First-principles data

We ran r2SCAN+D3(BJ) on Hf2TiS6 (space group C2/m) (-1% (001) biaxial strain) and found that its average volume per atom is 21 Å³ per atom.

We ran r²SCAN on a 2D sheet of WSSe (remark: doubtful) and found that its work function φ is 5.0 eV.

We ran r²SCAN on Li2SiO3 (space group Cmc21) (-1.2% (001) biaxial strain) and found that its average electron effective mass is 0.57 m_e.

When MnCoNi6 (space group Pmm2) ([001] axis strained uniaxially by +1.5%) is calculated with GGA-PBE, the distance from nickel to the furthest atom in its first coordination sphere is 2.606 Å and the mean transverse strain ε_trans is -0.419 %.

When ZrHfO4 (space group I41/a) is calculated with HSE06, the calculated E_g is 6.0 eV.

We ran r²SCAN on LiTi3S6 (space group P-3m1) (+1% (0001) biaxial strain) and found that its electronic density of states near the Fermi level (within about 0.2 eV) is 0.372 states/eV per atom.

In the lab, LiF (Fm-3m) shows an electronic permittivity of 1.93 (290 K) and a refractive index of 1.39 (at 580 nm). We ran LDA on wurtzite LiF and found that its lowest optical phonon frequency at Γ (imaginary shown as negative) is 153.2 cm^-1, its average electronic part of the relative permittivity is 1.937, its n_avg (long-wavelength limit, mean over directions) is 1.392 and its linear birefringence (e-ray index minus o-ray index) is 0.007.

We ran revPBE on Sr2HfFeO6 (space group Fm-3m) (spins ferromagnetic) (remark: doubtful) and found that its electronic density of states near the Fermi level (within about 0.4 eV) is 0.304 states/eV per atom and its spin polarisation in the vicinity of the Fermi level is -97.64 %.

We ran LDA on a 2D sheet of SnGeBi4Te8 (+1% in-plane uniaxial strain perpendicular to the shortest lattice vector) and found that its energy relative to the unstrained structure is 0.575 meV atom⁻¹ and its 2D uniaxial stress σ (positive in tension) is 0.812 N/m.

When ZnCdSSe (space group R3m) is calculated with GGA-PBEsol, the density ρ is 5.087 g/cm^3, the nearest-neighbor distance averaged over all atoms is 2.400 Å, the lattice constant a is 4.052 Å, the lattice parameter c is 19.89 Å and the avg. NN distance at the Zn site (4 neighbors) is 2.429 Å.

Experimentally, NbO2 (I41/a) has a volume of 11.69 Å³/atom (diffraction). We ran PET-OMAD-S (machine-learned potential) on NbO2 (space group C2/m) and found that its average volume per atom is 13 Å³ per atom.

When Ga4Te3Se (space group P3m1) ([0001] axis strained uniaxially by +3%) is calculated with PBE+D3(BJ), the calculated direct band gap is 0.491 eV.

We ran PET-OMat-S (machine-learned potential) on Ru5Rh (space group C2/m) (+1.6% (001) biaxial strain) and found that its energy relative to the unstrained structure is 13.78 meV atom⁻¹ and its ⟨σ_∥⟩ (tension positive) is 9.578 GPa.

When GeSi9 (space group Imm2) (strained +4.5% in shear between [100] and [001]) is calculated with HSE06@PBE, the calculated direct band gap is 1.301 eV.

When SrSnO3 (space group R-3) ([0001] axis strained uniaxially by -3%) is calculated with MACE-MPA-0 (machine-learned potential), the energy relative to the unstrained structure is 5.319 meV atom⁻¹ and the uniaxial stress σ (positive in tension) is -3.734 GPa.

We ran GGA-PBE on Na2ZrWS4 (space group P-6m2) and found that its electronic density of states near the Fermi level (within about 0.2 eV) is 0.725 states/eV per atom.

We ran GGA-PBEsol on MgCdTe2 (space group P-4m2) ([001] axis strained uniaxially by +2.4%) and found that its average volume per atom is 34 Å³ per atom.

When GaAl4As5 (space group R3m) (+2.4% uniaxial strain along [0001]) is calculated with r2SCANh, the calculated direct band gap is 2.180 eV.

When Ge5Si7 (space group P3m1) is calculated with MACE-MPA-0 (machine-learned potential), the average volume per atom is 22 Å³ per atom.

We ran GGA-PBE on CrPdGe (space group Pnma) and found that its total magnetic moment per atom is 0.0 μB per atom.

We ran SevenNet-0 (machine-learned potential) on IrCoAl2 (space group P4/mmm) and found that its lowest optical phonon frequency at Γ (imaginary shown as negative) is 111.8 cm^-1.

We ran r2SCAN+D3(BJ) on Cd2SnZnO4 (space group Pm) (-2.4% (001) biaxial strain) and found that its lattice constant a is 5.672 Å, its unit-cell parameter b is 3.338 Å, its lattice parameter c is 6.119 Å, its density ρ is 6.791 g/cm^3, its nearest-neighbor distance averaged over all atoms is 2.037 Å and its minimum distance from Zn to its nearest neighbors is 1.920 Å.

When Cs2RbAsBr6 (space group Fm-3m) ((001) plane strained biaxially by +1.5%, remaining dimensions unchanged) is calculated with r²SCAN, the calculated E_g is 3.2 eV.

We ran GW (G0W0@PBE) on FeAsCl (space group Pmn21) (at 7.5 GPa) and found that its calculated E_g is 0.5 eV.

We ran PET-OMat-S (machine-learned potential) on WN (space group P63mc) (+2.4% (10-10) biaxial strain) and found that its energy relative to the unstrained structure is 23.17 meV atom⁻¹ and its ⟨σ_∥⟩ (tension positive) is 12.94 GPa.

We ran SevenNet-l3i5 (machine-learned potential) on CuIn2Al3O8 (space group Cm) and found that its modulus of rigidity (Hill average) is 51.87 GPa, its VRH-averaged elastic modulus E is 139.2 GPa, its Poisson's ratio (Hill) is 0.342, its speed of sound (longitudinal, polycrystalline) is 6.422 km/s, its polycrystalline shear wave velocity is 3.149 km/s and its θ_D from elastic constants is 468.0 K.

We ran GGA-PBEsol on cubic BaZrO3 (space group Pm-3m) (at 8 GPa, started as R3m) and found that its ΔH relative to Pm-3m is 0.01 meV atom⁻¹.

When rhombohedral CdSnO3 ([0001] axis strained uniaxially by +1.5%) is calculated with PET-OMat-S (machine-learned potential), the energy relative to the unstrained structure is 1.176 meV atom⁻¹ and the uniaxial stress σ (positive in tension) is 1.852 GPa.

We ran GGA-PBE on orthorhombic CsAgCl2 and found that its directional harmonic mean hole mass ⟨1/m_h*⟩⁻¹ is 1.500 m_e.

When AuBi3 (space group P4/mmm) is calculated with GGA-PBE, the formation energy is 0.2 eV atom⁻¹.

When CoCuIn2 (space group P-6m2) (at 12 GPa) is calculated with SCAN, the total magnetic moment per atom is 0.3 μB per atom.

We ran LDA on SnGeSe2 (space group Pmn21) and found that its average volume per atom is 24 Å³ per atom.